First-principles data

Ga5As4Sb (space group I-4, no. 82) by r²SCAN -> hole conductivity effective mass (directional harmonic mean) 0.103 m0
Sn4GeTe5 (space group R-3m, no. 166) by LDA -> theoretical E_g 0.0 eV
MgHg3Se2Te2 (space group Cmm2, no. 35) by HSE -> V/N 32 A^3/atom
Sr2BiNbO6 (space group C2/m, no. 12) by r2SCAN+rVV10 -> V/N 15 A^3/atom
Rb2PbSe2O8 (space group R-3m, no. 166) by MACE-MPA-0 (machine-learned potential) -> V/N 18 A^3/atom
Al2PSb (space group P3m1, no. 156), +3% uniaxial strain parallel to [11-20] by GGA-PBEsol -> lowest q = 0 optical phonon frequency ν_opt (minus sign if imaginary) 62.54 cm^-1, average κ_L at 300 K 25.09 W/mK, lattice thermal conductivity perpendicular to the c axis at 300 K 28.53 W/mK, lattice thermal conductivity parallel to c (300 K) 18.21 W/mK, average lattice thermal conductivity of the isotopically pure crystal at 300 K 25.51 W/mK
Zn2GeSiN4 (space group I-42m, no. 121), -3% uniaxial strain parallel to [001] by r²SCAN -> theoretical lowest direct band-gap energy E_dir 2.303 eV
TiZrW2Si2 (space group I4mm, no. 107) by LDA -> D(E) averaged from about 0.2 eV below to about 0.2 eV above E_F 0.515 states/eV per atom
MgTiPdIn (space group P4mm, no. 99) by HSEsol (remark: doubtful) -> ⟨v_F⟩ 5.223 10⁵ m/s
Ga3AlPN3 (space group Pm, no. 6) by mBJ -> electron effective mass m* 0.26 m0
VInO3 (space group R-3, no. 148) by CHGNet 0.3.0 (machine-learned potential) -> elastic modulus C44 32.34 GPa, Poisson's ratio (Hill) 0.382, longitudinal sound speed in the polycrystalline material 5.477 km s⁻¹, isotropic aggregate V_S 2.395 km s⁻¹, Debye characteristic temperature from elastic data 351.3 K
Ga4B3P7 (space group R3m, no. 160) by GGA-PBEsol -> theoretical E_g 0.5 eV
Al5PBi2Sb2 (space group R3m, no. 160) by GGA-PBEsol -> G_VRH 27.03 GPa, E_Hill 69.24 GPa, elastic modulus C11 92.17 GPa, elastic modulus C12 35.33 GPa, elastic modulus C13 28.89 GPa, elastic modulus C33 103.8 GPa
Ag3PSe4 (space group Pmn2_1, no. 31) by HSE -> V/N 25 A^3/atom
ZrSn3Se8 (space group R-3m, no. 166) by r2SCAN+D3(BJ) -> lattice constant a 7.648 Å, c-axis lattice parameter 18.92 Å, crystal density 5.610 g cm⁻³, average distance from each atom to its closest neighbor 2.707 Å
Ca2SnGeSe4 (space group P2/m, no. 10) by LDA -> hole conductivity effective mass (directional harmonic mean) 0.274 m0, G_VRH 36.57 GPa, E_Hill 91.06 GPa, Poisson's ratio (Hill) 0.245, longitudinal sound speed in the polycrystalline material 4.662 km s⁻¹
AlGa2PBi2 (space group I-4m2, no. 119) by SevenNet-l3i5 (machine-learned potential) -> bulk modulus B_0 45 GPa
RuB2-type OsB2, (001) plane strained biaxially by +2%, remaining dimensions unchanged by HSEsol -> theoretical E_g 0.0 eV; vs lab value: unstrained OsB2 (Pmmn): band gap = 0 eV (a metal, no gap)
La2RhAu (space group R3m, no. 160) by PET-MAD-S 1.6 (machine-learned potential) -> lowest q = 0 optical phonon frequency ν_opt (minus sign if imaginary) 62.33 cm^-1
Cu2ScAlS3Se (space group P1, no. 1) by PET-MAD-S 1.6 (machine-learned potential) -> bulk modulus B_0 74 GPa
MgCd3Te4 (space group P-43m) by r²SCAN -> crystal density 5.189 g cm⁻³, average distance from each atom to its closest neighbor 2.815 Å, lattice constant a 6.535 Å, average distance from Cd to its 4 nearest neighbors 2.840 Å, average distance from Mg to its 4 nearest neighbors 2.800 Å
spinel CdIn2O4 (space group Fd-3m), +2.4% biaxial strain in the (111) plane, other dimensions held by HSE (remark: without LO-TO splitting) -> highest optical phonon frequency at Γ 571 cm^-1
LiAl2BiO6 (space group R3, no. 146) by WC -> formation energy from the elements -2.1 eV per atom
VWB4 (space group Immm, no. 71) by PET-OMat-S (machine-learned potential) -> G_VRH 177.4 GPa, E_Hill 437.2 GPa, Poisson's ratio (Hill) 0.232, longitudinal sound speed in the polycrystalline material 7.451 km s⁻¹, isotropic aggregate V_S 4.401 km s⁻¹, Debye characteristic temperature from elastic data 714.1 K